Calculated properties

According to HSE06, the point defect In_Ca in CaY₂SnO₆ (calcium yttrium tin oxide) in R3 (on 1 of 4 sublattice sites) has a calculated largest energy gap near the Fermi level of 4.308 eV and a calculated energy gap between occupied and unoccupied states of 0.000 eV. According to HSE06, a (100)-oriented surface of NaNiO₂ (sodium nickel oxide) in Pmmn (4.2 Å thick film) has a total magnetic moment per atom of 0.6 μB per atom. According to r2SCAN, Nb substituting for V (site 2 of 2) in V3Mo8 in C2/m (1 in 9) has a lattice parameter a of 9.858 Å, a cell length b of 3.115 Å, a lattice parameter c of 11.19 Å, an average distance from the dopant site to its 8 nearest neighbors of 2.725 Å and a relative change in volume per atom of 0.975 %. At the PET-MAD-S 1.6 (machine-learned potential) level, the (001) surface of CaPd2Sn in Pmmn (10.6 Å film) shows a specific surface energy of 0.6 J/m2. At the PBEsol level, the neutral point defect V_Au (next to 6 Ag and 6 Au) in Au₂Ag intermetallic in I4₁/amd (Ag-rich environment, 24 atoms per supercell) shows an E_f of 0.9 eV. According to PET-OMat-S (machine-learned potential), TlInSe (thallium indium selenide) in C2/m has an arithmetic mean of the Voigt and Reuss shear moduli of 11.01 GPa, a modulus of elasticity (Hill average) of 28.16 GPa, a ν_VRH of 0.279, a polycrystalline P-wave velocity of 2.272 km s⁻¹, an aggregate shear-wave velocity VS of 1.258 km s⁻¹ and a Debye temperature from elastic constants of 131.9 K. According to r2SCAN+SOC, a neutral Mg-on-In antisite in MgIr2In in Fm-3m (32-atom cell) has an electronic density of states near the Fermi level (within about 0.4 eV) of 0.435 states/eV per atom. At the PBEsol level, Se substituting for S in Sc4SbS2 in P21/m (1 in 8) shows an electronic density of states near the Fermi level (within about 0.4 eV) of 0.595 states/eV per atom. At the LDA level, Co substituting for Cu in CuBS2 in I-42d (1 in 8) (remark: doubtful: it includes the strain energy of another functional's geometry) shows a substitution energy of 1.0 eV. According to r2SCAN, a (101̄0)-oriented surface of AuInBi intermetallic in P6₃mc (7.8 Å thick film) (remark: doubtful) has an E_vac − EF of 4.1 eV. According to r2SCAN, the (11-20) surface of Mo4InGeC2 in P-6m2 (7.8 Å film) has a mean nearest-neighbour (NN) spacing of 2.222 Å, a film thickness measured between the outermost atomic centers of 6.585 Å and a min. internuclear distance of 1.985 Å. According to BEEF-vdW, a neutral P vacancy (next to 4 B) in AlB2P2As in P21 (48-atom cell) has a total spin moment per cell of 1 μB and a maximum site-projected spin moment of 0.298 μB. According to r2SCAN, Co substituting for Mo in MoIr3 in P63/mmc (16.7% Co) has an electronic density of states near the Fermi level (within about 0.4 eV) of 0.588 states/eV per atom, a spin polarisation of the electronic states near the Fermi level of -9.44 %, a total spin moment per cell of 3.374 μB and a maximum site-projected spin moment of 2.283 μB. At the r2SCAN level, USi3 in Pm-3m shows a lattice parameter a of 4.007 Å, a mass per unit volume of 8.318 g/cm3, a mean nearest-neighbour (NN) spacing of 2.833 Å and a min. internuclear distance of 2.833 Å. Experimentally, USi3 (Pm-3m) has a = 4.036 Å (diffraction) and a density of 8.15 g/cm³ (cubic, theoretical density). According to SevenNet-0 (machine-learned potential), La₃AuS₆ (lanthanum gold sulfide) in P1̄ has an E_form of -1.6 eV atom⁻¹. At the HSE12 level, Na₃GaI₄ (sodium gallium iodide) in I4/mmm shows an electron band mass of 0.30 m0. According to N12, the neutral point defect V_La in LaHCl₂ in R3m (28-atom cell, chemical potentials of the pure elements) (remark: doubtful: it includes the strain energy of another functional's geometry) has an E_f of 7.8 eV. At the MS-B86bl level, H2CuSe2O6 in P21/c (remark: not the ground state) shows a maximum site-projected spin moment of 0.681 μB. According to PBEsol, ZrVMoGe₂ (zirconium vanadium molybdenum germanide) in Pmc2₁ has a cell volume per atom of 16 A^3/atom. According to PBEsol, a thin (110)-oriented layer of CrRuIrGa intermetallic (film thickness ~10 Å) (remark: not the ground state) has a lattice parameter a of 4.218 Å, a cell length b of 5.965 Å, a mean nearest-neighbour (NN) spacing of 2.512 Å and a z_max − z_min of the atomic positions of 8.970 Å. At the PBEsol level, EuZn in P4/mmm shows a lattice parameter a of 3.643 Å and a lattice parameter c of 3.664 Å. According to BEEF-vdW, Pd substituting for Pt in IrPtGe in F-43m (1 in 8) has an electronic density of states near the Fermi level (within about 0.4 eV) of 0.373 states/eV per atom. According to r2SCAN, the neutral point defect Nb_La in Ba₂LaNbO₆ (barium lanthanum niobium oxide) in P2₁/c (periodic cell with 40 atoms) (remark: doubtful: the moment doesn't fit the electron count, so bands are partly filled on this k-mesh) has a total spin moment per cell of 0.888 μB and a maximum site-projected spin moment of 0.449 μB. According to r2SCAN, the point defect Si_As in Ga₄P₂AsSb in P222₁ (on 1 of 4 sublattice sites) has a substitution energy of 1.5 eV. At the PBEsol level, the neutral point defect V_F in RbClF in I4/mmm (periodic cell with 30 atoms) shows a total spin moment per cell of 1 μB and a maximum site-projected spin moment of 0.442 μB. At the r2SCAN level, the neutral point defect Be_As in K₄BeAs₂ (potassium beryllium arsenide) in R3̄m (49-atom cell, chemical potentials of the pure elements) shows an E_f of 4.8 eV. At the r2SCAN level, As substituting for Ge (site 2 of 3) in Nb2W2Ge3Si5 in Pmm2 (1 in 6) shows a lattice parameter a of 4.648 Å, a cell length b of 4.651 Å, a lattice parameter c of 8.096 Å, an average distance from the dopant site to its 10 nearest neighbors of 2.699 Å and a relative change in volume per atom of 0.054 %. At the r2SCAN+rVV10 level, the point defect Nb_Zr (next to 3 Si and 4 Zn) in Zr₂ZnSi (zirconium zinc silicide) in C2 (on 1 of 14 sublattice sites) shows a substitution energy of 0.7 eV. At the rVV10 level, a sheet of WSTe in R3m (2 layers) shows a cleaving energy of 0.5 J/m2. At the PET-MAD-S 1.6+D3(BJ) (machine-learned potential) level, the point defect Sn_Ga (next to 4 P) in In₅Ga₂P₅As₂ in Cm (on 1 of 6 sublattice sites) shows a substitution energy of 0.8 eV. At the PET-MAD-S 1.6 (machine-learned potential) level, the point defect N_C (site 3 of 4) in ZrTi₅C₆ (zirconium titanium carbide) in P4/mmm (on 1 of 24 sublattice sites) shows a substitution energy of -2.7 eV. According to HSE06, Hf₄Zr₁₁MoC₈N₈ in Fmm2 has an electronic density of states near the Fermi level (within about 0.4 eV) of 0.224 states/eV per atom.